First-principles data

r²SCAN+rVV10 gives Cs2HgSnTe4 (Fddd) a heat of formation of -0.71 eV atom⁻¹.
HSE06+D3 predicts that BTe (#194) has a heat of formation of 0.16 eV atom⁻¹.
r²SCAN+rVV10 predicts that SnBiPS (#31) has a heat of formation of -0.19 eV atom⁻¹.
r²SCAN+rVV10 predicts that Sm2O2Te (I4/mmm) has a heat of formation of -3.27 eV atom⁻¹.
r²SCAN+rVV10 gives MgGa2Ge2 (#164) a heat of formation of -0.03 eV atom⁻¹.
As measured, ErGa3 (Pm-3m) has a formation enthalpy of -206.4 kJ/mol, or -0.5348 eV/atom (high-temperature direct synthesis calorimetry). r²SCAN gives ErGa3 (Pm-3m) a heat of formation of -0.55 eV atom⁻¹.
When MgAl2O4 (Fd-3m) is measured, the formation enthalpy is -553.1 kcal/mol (spinel, 298.15 K, equilibrium). HSE gives MgAl2O4 spinel (Fd-3m) a heat of formation of -3.10 eV atom⁻¹.
HSE gives Al8C5S2 (P-3m1) a heat of formation of -0.43 eV atom⁻¹.
r²SCAN+rVV10 predicts that Sr2RuH6 (#225) has a heat of formation of -0.71 eV atom⁻¹.
r²SCAN gives Li13Ni6Ge5O21F3 (Cm) a heat of formation of -2.00 eV atom⁻¹.
r²SCANh predicts that Ti3O3F6·H2O (#35) has a heat of formation of -3.00 eV atom⁻¹.
r²SCAN gives Li2Pd2H3 (#65) a heat of formation of -0.39 eV atom⁻¹.
r²SCAN+rVV10 predicts that Be2Al3SiC2N3 (#160) has a heat of formation of -0.99 eV atom⁻¹.
r²SCAN gives ZnThF6 (#166) a heat of formation of -3.58 eV atom⁻¹.
r²SCAN gives Mo a heat of formation of 0.00 eV atom⁻¹.
r²SCAN+U predicts that Tm2Mo2O7 (#36) has a heat of formation of -2.81 eV atom⁻¹.
r²SCAN gives CuAlGeSiN4 (#7) a heat of formation of -0.77 eV atom⁻¹.
r²SCAN+rVV10 gives HgBS (P-3m1) a heat of formation of -0.29 eV atom⁻¹.
r²SCAN gives Zr3Ti2Rh3 (#193) a heat of formation of -0.69 eV atom⁻¹.
r²SCAN gives HfMn (Pm-3m) a heat of formation of 0.00 eV atom⁻¹.
r²SCAN gives LaAl2N3 (#36) a heat of formation of -1.56 eV atom⁻¹.
r²SCAN gives PtAuInBi (#11) a heat of formation of -0.19 eV atom⁻¹.
r²SCAN predicts that Sr2AlRhO6 (#225) has a heat of formation of -2.42 eV atom⁻¹.
r²SCAN gives LuCo2Si2 (#139) a heat of formation of -0.75 eV atom⁻¹.